{"formula": "LiLaSnS4", "sg": "Ama2", "xc": "r²SCAN+rVV10", "energy of formation [eV per atom]": -1.46}
{"formula": "β-NaGaO2", "xc": "r2SCAN", "density [g/cm³]": 3.95, "energy above competing phases [meV/atom]": -118, "cohesive energy [eV/atom]": 4.46, "experimental value": "density = 3.91 g/cm³ (β-NaFeO2 type)"}
{"formula": "BaPd2S4", "sg": "P2_1/m", "xc": "r²SCAN+rVV10", "energy of formation [eV per atom]": -1.01}
{"formula": "antifluorite Na2Te", "xc": "r²SCAN with spin-orbit coupling", "valley splitting of the valence edge in r2SCAN [meV]": 0.000}
{"formula": "TlB2N2", "sg": "Pmc2_1", "xc": "r²SCAN+rVV10, from the optical spectrum", "plasma energy of the free electrons [eV]": 5.48}
{"formula": "BaO", "sg": "P4/nmm", "xc": "r2SCAN", "net moment [μB per atom]": 0.00}
{"formula": "K2ZrS3", "sg": "Cmc2_1", "xc": "HSE06", "calculated least direct gap [eV]": 2.72}
{"formula": "ErOAt", "sg": "P4/nmm", "case": "temperature: 300", "xc": "r²SCAN+rVV10", "lattice thermal conductivity in r2SCAN with dispersion forces at 300 K in the best direction [W/(m K)]": 6.2, "mean lattice thermal conductivity with one isotope of each element at 300 K by the Boltzmann equation in r2SCAN [W/(m K)]": 4.35, "share of the heat-carrying phonons' scattering that is by four-phonon collisions at 300 K by the Boltzmann equation in r2SCAN [%]": 10, "free path beyond which half of the heat is carried at 300 K by the Boltzmann equation in r2SCAN [nm]": 10.7}
{"formula": "ZrH", "sg": "P4/nmm", "xc": "r2SCAN", "volume [Å³ per atom]": 13.2, "experimental value": "ZrH (P42/mmc): volume = 13.01 Å³/atom (diffraction)"}
{"formula": "PbCdO3", "sg": "Pm-3m", "xc": "HSE06 with spin-orbit coupling", "band gap by HSE06 with spin-orbit coupling [eV]": 0.00, "inversion energy by HSE06 (negative if inverted) [eV]": 1.34}
{"formula": "Ru3Rh3Ge8", "sg": "C2", "xc": "LDA", "energy of formation [eV per atom]": -0.43}
{"formula": "WTc3AlB4", "sg": "Imm2", "xc": "time-dependent LDA", "main peak of electron energy loss by TDDFT [eV]": 26.3}
{"formula": "LuPO4", "sg": "P6_222", "xc": "r2SCAN", "electronic permittivity": 2.82, "lowest optical vibration at Γ [cm⁻¹]": 35, "highest vibration at Γ, with the longitudinal shift [cm⁻¹]": 1181}
{"formula": "Ti2Mo3Ge3", "sg": "Fmm2", "xc": "r²SCAN+rVV10", "energy of formation [eV per atom]": -0.45}
{"formula": "LiSnN", "sg": "P6_3mc", "xc": "r²SCAN, averaged at 300 K", "mean hole mass [mₑ]": 1.02}
{"formula": "TlSr2NbO6", "sg": "P21/c", "xc": "r2SCAN", "hole mass in the heaviest direction [mₑ]": 3.55, "holes' distance to the next band at their edge [eV]": 0.02, "electrons' least distance to the next band, among the states near their edge [eV]": 0.00, "holes' least distance to the next band, among the states near their edge [eV]": 0.00, "distance from the electrons' edge to the other spin's [eV]": 0.00, "distance from the holes' edge to the other spin's [eV]": 0.00}